MACE-MPA-0 (machine-learned potential) run on HfSnO₄ [#65], Bi_Hf defect, 1 out of 4 finished: substitution energy = 7.79 eV
PBE run on Bi₂Sb₂S₃Te₃, atomically thin sheet (remark: doubtful) finished: conduction band minimum below the vacuum level = 5.11 eV
LDA run on Ti₃NiO₆ [#146] finished: calculated gap between the highest occupied and lowest unoccupied levels = 0.102 eV
PBEsol run on MnP, (100) film, about 8 Å thick, with As for the outermost P finished: DOS within ~0.2 eV of E_F = 0.847 states/eV per atom, spin polarization P close to the Fermi level = -1.69 %, largest local magnetic moment (spin contribution) = 2.295 Bohr magnetons
PBE+D3(BJ) run on 2H-WSe2 [P63/mmc], neutral H interstitial, under +0.8% of biaxial strain in the (0001) plane, 24-atom cell (remark: doubtful) finished: total spin moment per cell = 0.089 Bohr magnetons, largest local magnetic moment (spin contribution) = 0.013 Bohr magnetons
HSE06 run on tungsten(IV) oxide, atomically thin sheet finished: conduction band minimum below the vacuum level = 5.02 eV
r2SCAN run on ordered ZnS₀.₅Se₀.₅ [#160], V_Zn⁰ defect (next to 3 S and 1 Se), 28-atom host supercell finished: mean outward relaxation of the nearest neighbours around the defect = -0.024 Å, maximum host-atom displacement Δr_max = 0.121 Å
r2SCAN run on ordered Sn₀.₅Si₀.₅C [#115] finished: crystallographic density D_x = 5.478 g/cm^3, mean nearest-neighbor separation = 1.985 Å, mean interatomic distance between tin and its 4 nearest neighbouring atoms = 2.149 Å, mean interatomic distance between silicon and its 4 nearest neighbouring atoms = 1.930 Å
r²SCAN+rVV10 run on carbon [#166], atomically thin sheet, 5-layer finished: vacuum work function = 4.37 eV [lab value: C (graphene monolayer, P63/mmc): work function = 4.65 eV (monolayer, ultraviolet photoemission spectroscopy)]
PBEsol run on CoNiCu₂ (100) [#119], 3.5 Å thick finished: E_surf = 2.11 J m-2
LDA run on MnGaSn [P4/nmm], (100) surface, 4.0 Å film finished: mean nearest-neighbor separation = 2.519 Å, film thickness measured between the outermost atomic centers = 2.985 Å, minimum interatomic distance = 2.432 Å
PET-OMat-S (machine-learned potential) run on ordered Ge₀.₂₅Si₀.₇₅O₂ [#5], Ag_Si defect (site 2 of 2), 1 out of 6 finished: substitution energy = 11.12 eV
r2SCAN run on TiNbGe₄ [#22] finished: atomic volume = 16.0 A^3/atom
PET-OMat-S (machine-learned potential) run on TiAlN₂ [#156] finished: atomic volume = 11.5 A^3/atom
r²SCAN+D3(BJ)-ATM run on Zr₂IrAuSn₂ (112̄0) [#160], 9.0 Å thick finished: E_surf = 1.98 J m-2
PBE run on covellite CuS [P63/mmc], (0001) surface, 5.4 Å film finished: calculated E_g = 0.00 eV
PBE0@PBE run on lead monoselenide [#63], atomically thin sheet, 3-layer finished: E_vac − E_VBM = 5.14 eV
PW91 run on ordered Cd₀.₅Zn₀.₅Te (110) [#122], 4.5 Å thick finished: E_vac − E_VBM = 5.40 eV
PBEsol run on Ge2SSe [Cm] finished: atomic volume = 20.5 A^3/atom
PET-OMat-S+D3(BJ) (machine-learned potential) run on MoSeTe [#62] finished: polycrystalline shear modulus in the Voigt-Reuss-Hill approximation = 31.77 GPa, E_Hill = 79.69 GPa, Poisson's ratio (Voigt–Reuss–Hill average) = 0.254
LDA run on Pb₄CdSTe₄ [#160] (remark: doubtful: it includes the strain energy of another functional's geometry) finished: formation energy per atom = -0.36 eV per atom
r2SCAN run on V2AlC MAX phase [P63/mmc] finished: a-axis length = 2.887 Å, unit-cell parameter c = 13.12 Å [lab value: a = 2.91, c = 13.19 Å (MAX phase)]
SevenNet-0+D3(BJ) (machine-learned potential) run on CsRb3H4 [Pm-3m] finished: formation energy per atom = -0.26 eV per atom
PBE run on B31 nickel monosilicide (001), 11.0 Å thick (remark: doubtful: it includes the strain energy of another functional's geometry) finished: E_surf = 1.94 J m-2